Computed values

r2SCAN run on Al4C4Ti in P-3m1 finished: density = 3.39 g/cm³, energy above competing phases = 50 meV/atom, cohesive energy = 5.84 eV/atom, states at Fermi level = 0.14 per eV per atom
r2SCAN run on Ag2Al7Ca3 in R-3m, (10-11) surface plane (remark: on (10−11), next to Al and Ca) finished: energy of H2's fragments side by side in r2SCAN = -0.72 eV
r²SCAN+rVV10 run on α-PbO2-type GeO2 finished: magnetic moment = 0.00 μB/atom
r2SCAN run on Cr5N6 in P63/mcm finished: gain of a non-collinear order over the lowest collinear one = 0.0 meV per magnetic atom, gain of a non-collinear order with the crystal held = 0.0 meV per magnetic atom, gain of a non-coplanar order over the lowest flat or collinear one = 0.0 meV per magnetic atom, gain of the lowest order found, collinear or not, over the try's own = 0.0 meV per magnetic atom, net moment per magnetic atom with spins free to turn = 0.00 μB, magnetisation with spins free to turn = 0.00 T
r²SCAN+rVV10 run on CaF8In2 in C2/m finished: density = 4.46 g/cm³, energy above competing phases = 44 meV/atom, cohesive energy = 4.52 eV/atom
PBEsol run on N4O2Zr9 in P-3c1, (10-10) surface plane finished: surface energy = 2.16 J/m2
r2SCAN run on AlHoNi in P-62m, (20-21) surface plane, non-spin-polarized finished: surface energy = 1.52 J/m2
r2SCAN run on 1T''-NbTe2, (20-1) surface plane finished: work function = 4.99 eV
r²SCAN+rVV10 run on Ag4TeS5 in Cm finished: density = 5.01 g/cm³, energy above competing phases = 133 meV/atom, cohesive energy = 3.00 eV/atom
r2SCAN run on SSeTl2 in Fmmm, (001) surface plane finished: surface energy = 0.16 J/m2
r²SCAN+rVV10 run on HgPm4Se3 in I4/mmm (remark: 92% if the elements aren't told apart) finished: share of the equilibrium shape on its main form of face = 63 %
r2SCAN run on CoGa5Y in P4/mmm finished: calculated band gap = 0.00 eV [measured: band gap 0 eV (a metal, no gap)]
r²SCAN+rVV10 run on GaSbSr4 in Pmn21 finished: formation energy = -0.70 eV/atom
r2SCAN run on Cu3Rh in I4/mmm, (213) surface plane finished: surface energy = 1.91 J/m2
r2SCAN run on N5Zr8 in R-3m finished: formation energy = -1.52 eV/atom
r²SCAN+rVV10 run on double perovskite BiNdO6Sr2 finished: bulk modulus = 126 GPa
r2SCAN run on Al4CdP4Se in R3m finished: bulk modulus = 82 GPa
r²SCAN+rVV10 run on BaNbS3 in P63/mmc finished: density = 4.66 g/cm³, energy above competing phases = 3 meV/atom, cohesive energy = 5.41 eV/atom, states at Fermi level = 0.26 per eV per atom
RPBE run on inverse perovskite InNSc3, (100) surface plane (remark: on the Sc2N side of (100), next to Sc) finished: barrier to splitting adsorbed N2 in RPBE = 1.93 eV, energy of N2's fragments side by side in RPBE = -3.08 eV
r²SCAN+rVV10 run on BeGeN2 in Pna21 finished: density = 4.95 g/cm³, energy above competing phases = -177 meV/atom, cohesive energy = 5.19 eV/atom
r2SCAN run on Ti2GeSi3 in C2221, interstitial B finished: binding energy of one added B atom = -0.97 eV, volume that one added B atom takes up = 4.8 Å³, change of the cell's net moment with one B atom added = 0.00 μB
r2SCAN run on kagome-staircase Co3O8V2 finished: largest atomic moment = 2.52 μB, magnetisation = 0.00 T, lead of parallel spins over the best other order = -39 meV per magnetic atom
HSE06 run on LiHgAsO4 in Pnma finished: calculated least direct gap = 2.49 eV
r2SCAN run on Pd4Te in Fdd2 finished: calculated band gap = 0.00 eV
r2SCAN run on O32Pd23Sr8Ta in Imm2 finished: density = 7.90 g/cm³, energy above competing phases = 76 meV/atom, cohesive energy = 4.61 eV/atom, states at Fermi level = 0.18 per eV per atom
r²SCAN+U run on As2Co8O16Te in Cmce finished: formation energy = -1.38 eV/atom
HSE06 run on AgInTe4Zn2 in I-42m finished: calculated band gap = 1.53 eV
r²SCAN+rVV10 run on AlO6Ta2 in P42/mnm finished: bulk modulus = 263 GPa
r²SCAN+rVV10 run on La2MgAl3 in R-3m finished: formation energy = -0.45 eV/atom
a learned potential, on slabs that it relaxed and DFT didn't run on MgO3Zr in R3c, face: (0 1 2) finished: mean surface energy of the equilibrium shape, from slabs that a learned potential relaxed and DFT didn't = 1.95 J/m², share of the equilibrium shape on its main form of face, from slabs that a learned potential relaxed and DFT didn't = 37 %, flatness of the equilibrium shape, from slabs that a learned potential relaxed and DFT didn't = 1, elongation of the equilibrium shape, from slabs that a learned potential relaxed and DFT didn't = 1.04, sphericity of the equilibrium shape, from slabs that a learned potential relaxed and DFT didn't = 0.96
r2SCAN run on BHf in Cmcm finished: density = 12.18 g/cm³, cohesive energy = 7.05 eV/atom, states at Fermi level = 0.393 per eV per atom [measured: BHf (phase not stated): density 12.405 g/cm³ (X-ray density)]
r²SCAN+U run on SnMo7(P2O7)8 in P-1 finished: formation energy = -2.34 eV/atom